Q: What does rVV10 give for C18H10Cl2N2O4 in P21/c (at 4 gigapascals)?
A: The lowest zone-centre optic mode frequency (negative when imaginary) is 51.59 cm^-1.

Q: What does DFT (PBEsol) give for HgAsP in C2 (-3.6% uniaxial strain along [010]) (remark: doubtful)?
A: The strain energy is 6.801 meV per atom.

Task: estimate the HSE06 hybrid DFT result for Zr10PdPt in C2/m.
Answer: enthalpy of formation -0.25 eV per atom

Q: What does SOGGA give for KAg3F6 in Cmmm?
A: The volume is 16.2 Å³/atom.

Task: estimate the SevenNet-0 (machine-learned potential) result for ZrFePt4 in F-43m.
Answer: lowest zone-centre optic mode frequency (negative when imaginary) -107.1 cm^-1

Q: What does optB86b-vdW give for krypton (Kr) in Fm-3m (at 4.5 gigapascals)?
A: The volume is 31.4 Å³/atom.

Task: estimate the HISS result for CH7N7O4 in Pc (-3% equibiaxial strain in (001), other strain components zero).
Answer: calculated direct gap Eg,dir 4.150 eV

Task: estimate the r2SCAN meta-GGA result for CsRbLi2Cd2Te4 in C222.
Answer: enthalpy of formation -1.06 eV per atom

Task: estimate the HISS result for Ti5In3 in Cmmm.
Answer: calculated band gap 0.00 eV

In experiments on SnBr2 (Pnma), the band gap is 3.4 eV (powder, 300 K, diffuse reflectance).
Task: estimate the rev-vdW-DF2 result for stannous bromide (SnBr2) in Pnma.
Answer: calculated band gap 2.35 eV

Q: What does RPA@r²SCAN give for Ca2PdH4 in I4/mmm?
A: The enthalpy of formation is -0.58 eV per atom.

Q: What does DFT (PBEsol) give for Zr3Ru3GeSi2 in P-62m?
A: The incompressibility is 204 GPa.

In experiments on TiGe2 (Fddd), the volume is 15.97 Å³/atom (diffraction).
Task: estimate the r²SCAN+rVV10 result for C54 TiGe2 in Fddd.
Answer: volume 15.7 Å³/atom

Q: What does HSE06 hybrid DFT give for Pd6SbTe2 in I4mm (at 2.5 gigapascals)?
A: The calculated band gap is 0.00 eV.

Q: What does DD-RSH-CAM give for C10H16N2S2 in P-1 (at 1 GPa)?
A: The calculated band gap is 4.76 eV.

Task: estimate the DFT (PBEsol) result for Zr2Ta2C3 in C2/m.
Answer: density of electronic states g(E) within roughly 0.2 eV on either side of the Fermi level 0.289 states/eV per atom